First-principles data

CuZn5O6 (P31m) | GGA-PBE | largest spin moment on one atom: 0.562 μB
EuIn$_{2}$Ir$_{4}$Ge$_{4}$ (I-42m, tetragonal) | PBE+U | largest spin moment on one atom: 6.720 μB
strontium nickel tungstate (Sr$_{2}$NiWO$_{6}$) (I4/m, tetragonal) | DFT-LDA | largest spin moment on one atom: 1.515 μB; vs expt.: ordered moment = 1.9 μB (for Ni, give or take 0.2, at 1.5 K, by neutron diffraction, on a powder)
PbSrFeBiO$_{6}$ (F-43m, cubic) | r2SCAN meta-GGA (remark: not the ground state) | largest spin moment on one atom: 2.849 μB
Cs6Gd4Hg12Tl (Immm) | PBE+U | largest spin moment on one atom: 7.060 μB
ZnCoNiO$_{4}$ (Imma, orthorhombic) | HSE06 hybrid DFT | largest spin moment on one atom: 0.926 μB
La$_{2}$FeScO$_{6}$ (P4/mmm, tetragonal) | MS2 (remark: doubtful) | largest spin moment on one atom: 0.873 μB
Cs2NaMnF6 (C2/m) | r2SCAN meta-GGA | largest spin moment on one atom: 3.740 μB
manganese aluminum (MnAl) (Pm-3m, cubic) | GGA-PBE (remark: not the ground state) | largest spin moment on one atom: 2.315 μB; vs expt.: MnAl (τ, P4/mmm): ordered moment = 1.94 μB (for Mn)
WTi$_{2}$VO$_{8}$ (Pm, monoclinic) | HSE06 hybrid DFT | largest spin moment on one atom: 1.423 μB
CaMn$_{2}$Sb$_{2}$ (P-3m1, trigonal) | GGA-PBE | largest spin moment on one atom: 3.826 μB; vs expt.: ordered moment = 2.8 μB (trigonal CaAl2Si2-type, for Mn, neutron diffraction)
gadolinium orthogallate (GdGaO$_{3}$) (R3c, rhombohedral) | GGA-PBE | largest spin moment on one atom: 6.797 μB
Ru$_{8}$RhNi$_{7}$As$_{8}$ (Fm-3m, cubic) | GGA-PBE | largest spin moment on one atom: 0.340 μB
GeMnO$_{3}$ (R-3, rhombohedral), on the lattice of GeTiO3 | HSE06 hybrid DFT | largest spin moment on one atom: 3.047 μB; vs expt.: unstrained GeMnO3 (orthopyroxene (enstatite type), Pbca): ordered moment = 4.37 μB (for Mn, 1.1 K, first Mn sublattice, neutron diffraction)
spinel CdCr2Se4 (Fd-3m), +2% uniaxial strain along [111] | GGA-PBE | largest spin moment on one atom: 3.019 μB | energy relative to the unstrained cell: 2.326 meV/atom | uniaxial stress, positive in tension: 1.691 GPa
Gd2RuGa3 (P63/mmc) | PBE+U | largest spin moment on one atom: 6.980 μB
W3Fe20C6 (Fm-3m) | GGA-PBE | largest spin moment on one atom: 1.960 μB
LaBiFe$_{2}$O$_{6}$ (R3, rhombohedral), -4.5% biaxial strain in the (11-20) plane | TPSS | largest spin moment on one atom: 3.690 μB
Rb$_{5}$GdMo$_{4}$O$_{16}$ (P2/m, monoclinic) | PBE+U | largest spin moment on one atom: 6.840 μB
caesium chromium triiodide (CsCrI$_{3}$) (P6$_{3}$/mmc, hexagonal) | GGA-PBEsol | largest spin moment on one atom: 3.612 μB; vs expt.: CsCrI3 (β, Pbcn): ordered moment = 3.16 μB (for Cr, 1.2 K, neutron diffraction)
NiAs2O6 (P-31m) | WC | largest spin moment on one atom: 1.614 μB; vs expt.: ordered moment = 2.11 μB (for Ni, neutron powder diffraction)
Mn$_{2}$Cu$_{7}$P$_{3}$ (P-3c1, trigonal) | GGA-PBE | largest spin moment on one atom: 2.720 μB
Sm2O3 (P-3m1), on the lattice of Nd2O3 | HSE06 hybrid DFT | largest spin moment on one atom: 4.911 μB
LaFe3B4O12 (R32), -0.75% biaxial strain in the (0001) plane | rSCAN (remark: not the ground state) | largest spin moment on one atom: 4.187 μB
iron(III) oxychloride (FeOCl) (P2/c, monoclinic) | rVV10 | largest spin moment on one atom: 3.323 μB
chromium(III) vanadate-III | DFT-LDA | largest spin moment on one atom: 2.272 μB; vs expt.: ordered moment = 2.1 μB (for Cr, 4.2 K)
Na$_{3}$LiV$_{4}$O$_{12}$ (C2, monoclinic) | PBE+U | largest spin moment on one atom: 0.000 μB
europium silver copper arsenide (Eu2AgCuAs2) (P-6m2) | GGA-PBE | largest spin moment on one atom: 6.992 μB
BaCrO2 (P4/mmm), -2% biaxial strain in the (001) plane | PBE+U | largest spin moment on one atom: 3.392 μB
spinel cadmium thiochromite | GGA-PBEsol | largest spin moment on one atom: 2.879 μB; vs expt.: ordered moment = 3 μB (normal cubic spinel, single crystal, for Cr, 2 K, SQUID magnetometry)
CsVBr3 (P63/mmc), +1.5% biaxial strain in the (10-10) plane | r2SCAN meta-GGA (remark: not the ground state) | largest spin moment on one atom: 2.583 μB | energy relative to the unstrained cell: 1.645 meV/atom | mean in-plane stress, positive in tension: 0.521 GPa; vs expt.: unstrained CsVBr3 (CsNiCl3 type, P63/mmc): ordered moment = 1.8 μB (for V, extrapolated to 0 K, neutron diffraction)
Sb$_{2}$FeGaO$_{6}$ (R3, rhombohedral) | revPBE | largest spin moment on one atom: 3.915 μB